{"formula": "Ca₂La₃", "sg": "R3̄m, rhombohedral", "xc": "r2SCAN meta-GGA", "remark": "metallic, and in good metals electrons carry most of the heat", "B/G ratio": 1.62, "longitudinal wave speed c_L [km/s]": 3.04, "shear wave velocity [km/s]": 1.77, "mean sound velocity v_m [km/s]": 1.96, "Debye temperature (Θ_D) [K]": 170, "minimum lattice thermal conductivity κ_min [W m⁻¹ K⁻¹]": 0.31}
{"formula": "Sr2AlGe", "sg": "Amm2", "xc": "r2SCAN meta-GGA", "remark": "metallic, and in good metals electrons carry most of the heat", "B/G ratio": 1.30, "longitudinal wave speed c_L [km/s]": 4.52, "shear wave velocity [km/s]": 2.79, "mean sound velocity v_m [km/s]": 3.08, "Debye temperature (Θ_D) [K]": 292, "minimum lattice thermal conductivity κ_min [W m⁻¹ K⁻¹]": 0.57}
{"formula": "Y₄MgRh", "sg": "F4̄3m, cubic", "xc": "r2SCAN meta-GGA", "remark": "metallic, and in good metals electrons carry most of the heat", "B/G ratio": 2.34, "longitudinal wave speed c_L [km/s]": 4.18, "shear wave velocity [km/s]": 2.18, "mean sound velocity v_m [km/s]": 2.44, "Debye temperature (Θ_D) [K]": 241, "minimum lattice thermal conductivity κ_min [W m⁻¹ K⁻¹]": 0.52}
{"formula": "MgHf₂Rh₂", "sg": "P4/mbm, tetragonal", "xc": "r2SCAN meta-GGA", "remark": "metallic, and in good metals electrons carry most of the heat", "B/G ratio": 3.22, "longitudinal wave speed c_L [km/s]": 4.37, "shear wave velocity [km/s]": 2.05, "mean sound velocity v_m [km/s]": 2.31, "Debye temperature (Θ_D) [K]": 260, "minimum lattice thermal conductivity κ_min [W m⁻¹ K⁻¹]": 0.68}
{"formula": "YPt3Zn2", "sg": "P63/mmc", "xc": "r2SCAN meta-GGA", "remark": "metallic, and in good metals electrons carry most of the heat", "B/G ratio": 3.29, "longitudinal wave speed c_L [km/s]": 3.98, "shear wave velocity [km/s]": 1.85, "mean sound velocity v_m [km/s]": 2.08, "Debye temperature (Θ_D) [K]": 242, "minimum lattice thermal conductivity κ_min [W m⁻¹ K⁻¹]": 0.65}
{"formula": "BaCaAuZn", "sg": "Amm2", "xc": "r2SCAN meta-GGA", "remark": "metallic, and in good metals electrons carry most of the heat", "B/G ratio": 2.66, "longitudinal wave speed c_L [km/s]": 2.75, "shear wave velocity [km/s]": 1.38, "mean sound velocity v_m [km/s]": 1.54, "Debye temperature (Θ_D) [K]": 147, "minimum lattice thermal conductivity κ_min [W m⁻¹ K⁻¹]": 0.31}
{"formula": "Ag₂AsPS₄", "sg": "P1, triclinic", "xc": "r2SCAN+rVV10", "B/G ratio": 2.33, "longitudinal wave speed c_L [km/s]": 3.08, "shear wave velocity [km/s]": 1.61, "mean sound velocity v_m [km/s]": 1.80, "Debye temperature (Θ_D) [K]": 189, "minimum lattice thermal conductivity κ_min [W m⁻¹ K⁻¹]": 0.44}
{"formula": "Pd5AuSb", "sg": "P4/mmm", "xc": "r2SCAN meta-GGA", "remark": "metallic, and in good metals electrons carry most of the heat", "B/G ratio": 3.71, "longitudinal wave speed c_L [km/s]": 4.22, "shear wave velocity [km/s]": 1.88, "mean sound velocity v_m [km/s]": 2.12, "Debye temperature (Θ_D) [K]": 245, "minimum lattice thermal conductivity κ_min [W m⁻¹ K⁻¹]": 0.67}
{"formula": "Rb₂Co(H₂P₂O₇)₂·2H₂O", "sg": "P1̄, triclinic", "xc": "r2SCAN+U", "B/G ratio": 1.91, "longitudinal wave speed c_L [km/s]": 3.83, "shear wave velocity [km/s]": 2.13, "mean sound velocity v_m [km/s]": 2.37, "Debye temperature (Θ_D) [K]": 309, "minimum lattice thermal conductivity κ_min [W m⁻¹ K⁻¹]": 0.86}
{"formula": "BaRhZn₂Ga", "sg": "P4/mmm, tetragonal", "xc": "r2SCAN meta-GGA", "remark": "metallic, and in good metals electrons carry most of the heat", "B/G ratio": 2.10, "longitudinal wave speed c_L [km/s]": 4.27, "shear wave velocity [km/s]": 2.30, "mean sound velocity v_m [km/s]": 2.57, "Debye temperature (Θ_D) [K]": 270, "minimum lattice thermal conductivity κ_min [W m⁻¹ K⁻¹]": 0.61}
{"formula": "Pd₃InAl₂", "sg": "P4/mmm, tetragonal", "xc": "r2SCAN meta-GGA", "remark": "metallic, and in good metals electrons carry most of the heat", "B/G ratio": 2.88, "longitudinal wave speed c_L [km/s]": 5.01, "shear wave velocity [km/s]": 2.44, "mean sound velocity v_m [km/s]": 2.74, "Debye temperature (Θ_D) [K]": 329, "minimum lattice thermal conductivity κ_min [W m⁻¹ K⁻¹]": 0.89}
{"formula": "LuMnSi", "sg": "Pnma, orthorhombic", "xc": "r2SCAN meta-GGA", "remark": "metallic, and in good metals electrons carry most of the heat", "B/G ratio": 1.36, "longitudinal wave speed c_L [km/s]": 4.76, "shear wave velocity [km/s]": 2.90, "mean sound velocity v_m [km/s]": 3.20, "Debye temperature (Θ_D) [K]": 365, "minimum lattice thermal conductivity κ_min [W m⁻¹ K⁻¹]": 0.86, "lab value": "Debye temperature 333 K (polycrystal, calorimetric, T³ term below 10 K)"}
{"formula": "Bi₃ScSe₆", "sg": "P2₁/m, monoclinic", "xc": "r2SCAN+rVV10", "B/G ratio": 3.78, "longitudinal wave speed c_L [km/s]": 2.80, "shear wave velocity [km/s]": 1.24, "mean sound velocity v_m [km/s]": 1.40, "Debye temperature (Θ_D) [K]": 138, "minimum lattice thermal conductivity κ_min [W m⁻¹ K⁻¹]": 0.32}
{"formula": "GeSb₆Te₁₀", "sg": "R3̄m, rhombohedral", "xc": "r2SCAN+rVV10", "B/G ratio": 1.51, "longitudinal wave speed c_L [km/s]": 3.13, "shear wave velocity [km/s]": 1.86, "mean sound velocity v_m [km/s]": 2.06, "Debye temperature (Θ_D) [K]": 193, "minimum lattice thermal conductivity κ_min [W m⁻¹ K⁻¹]": 0.38}
{"formula": "NbTe₄", "sg": "P4/mcc, tetragonal", "xc": "r2SCAN+rVV10", "remark": "metallic, and in good metals electrons carry most of the heat", "B/G ratio": 1.71, "longitudinal wave speed c_L [km/s]": 3.34, "shear wave velocity [km/s]": 1.91, "mean sound velocity v_m [km/s]": 2.13, "Debye temperature (Θ_D) [K]": 205, "minimum lattice thermal conductivity κ_min [W m⁻¹ K⁻¹]": 0.42}
{"formula": "ZrV8W3", "sg": "P3m1", "xc": "r2SCAN meta-GGA", "remark": "metallic, and in good metals electrons carry most of the heat", "B/G ratio": 2.79, "longitudinal wave speed c_L [km/s]": 5.70, "shear wave velocity [km/s]": 2.81, "mean sound velocity v_m [km/s]": 3.15, "Debye temperature (Θ_D) [K]": 384, "minimum lattice thermal conductivity κ_min [W m⁻¹ K⁻¹]": 1.1}
{"formula": "HfTaCN", "sg": "R3m, rhombohedral", "xc": "r2SCAN meta-GGA", "remark": "metallic, and in good metals electrons carry most of the heat", "B/G ratio": 1.61, "longitudinal wave speed c_L [km/s]": 6.24, "shear wave velocity [km/s]": 3.64, "mean sound velocity v_m [km/s]": 4.04, "Debye temperature (Θ_D) [K]": 534, "minimum lattice thermal conductivity κ_min [W m⁻¹ K⁻¹]": 1.5}
{"formula": "Sr₄SiP₄", "sg": "P4₂/nmc, tetragonal", "xc": "r2SCAN+rVV10", "B/G ratio": 1.62, "longitudinal wave speed c_L [km/s]": 5.27, "shear wave velocity [km/s]": 3.06, "mean sound velocity v_m [km/s]": 3.40, "Debye temperature (Θ_D) [K]": 339, "minimum lattice thermal conductivity κ_min [W m⁻¹ K⁻¹]": 0.71}
{"formula": "Li₄TaO₄", "sg": "I4/m, tetragonal", "xc": "r2SCAN meta-GGA", "remark": "metallic, and in good metals electrons carry most of the heat", "B/G ratio": 1.90, "longitudinal wave speed c_L [km/s]": 5.43, "shear wave velocity [km/s]": 3.02, "mean sound velocity v_m [km/s]": 3.36, "Debye temperature (Θ_D) [K]": 456, "minimum lattice thermal conductivity κ_min [W m⁻¹ K⁻¹]": 1.3}
{"formula": "RbIO₃", "sg": "R3m, rhombohedral", "xc": "r2SCAN meta-GGA", "B/G ratio": 1.59, "longitudinal wave speed c_L [km/s]": 3.25, "shear wave velocity [km/s]": 1.90, "mean sound velocity v_m [km/s]": 2.11, "Debye temperature (Θ_D) [K]": 236, "minimum lattice thermal conductivity κ_min [W m⁻¹ K⁻¹]": 0.56}
{"formula": "MgZrAgZn", "sg": "F4̄3m, cubic", "xc": "r2SCAN meta-GGA", "remark": "metallic, and in good metals electrons carry most of the heat", "B/G ratio": 2.28, "longitudinal wave speed c_L [km/s]": 4.81, "shear wave velocity [km/s]": 2.53, "mean sound velocity v_m [km/s]": 2.83, "Debye temperature (Θ_D) [K]": 320, "minimum lattice thermal conductivity κ_min [W m⁻¹ K⁻¹]": 0.79}
{"formula": "La₅SbTe₄", "sg": "I4/mmm, tetragonal", "xc": "r2SCAN+rVV10", "remark": "metallic, and in good metals electrons carry most of the heat", "B/G ratio": 2.17, "longitudinal wave speed c_L [km/s]": 3.87, "shear wave velocity [km/s]": 2.07, "mean sound velocity v_m [km/s]": 2.31, "Debye temperature (Θ_D) [K]": 212, "minimum lattice thermal conductivity κ_min [W m⁻¹ K⁻¹]": 0.42}
{"formula": "Ti₅MoFe₄", "sg": "P4/mmm, tetragonal", "xc": "r2SCAN meta-GGA", "remark": "metallic, and in good metals electrons carry most of the heat", "B/G ratio": 2.27, "longitudinal wave speed c_L [km/s]": 6.74, "shear wave velocity [km/s]": 3.55, "mean sound velocity v_m [km/s]": 3.97, "Debye temperature (Θ_D) [K]": 499, "minimum lattice thermal conductivity κ_min [W m⁻¹ K⁻¹]": 1.4}
{"formula": "Sr₄Zn", "sg": "I4/m, tetragonal", "xc": "r2SCAN meta-GGA", "remark": "metallic, and in good metals electrons carry most of the heat", "B/G ratio": 2.40, "longitudinal wave speed c_L [km/s]": 2.73, "shear wave velocity [km/s]": 1.41, "mean sound velocity v_m [km/s]": 1.58, "Debye temperature (Θ_D) [K]": 133, "minimum lattice thermal conductivity κ_min [W m⁻¹ K⁻¹]": 0.25}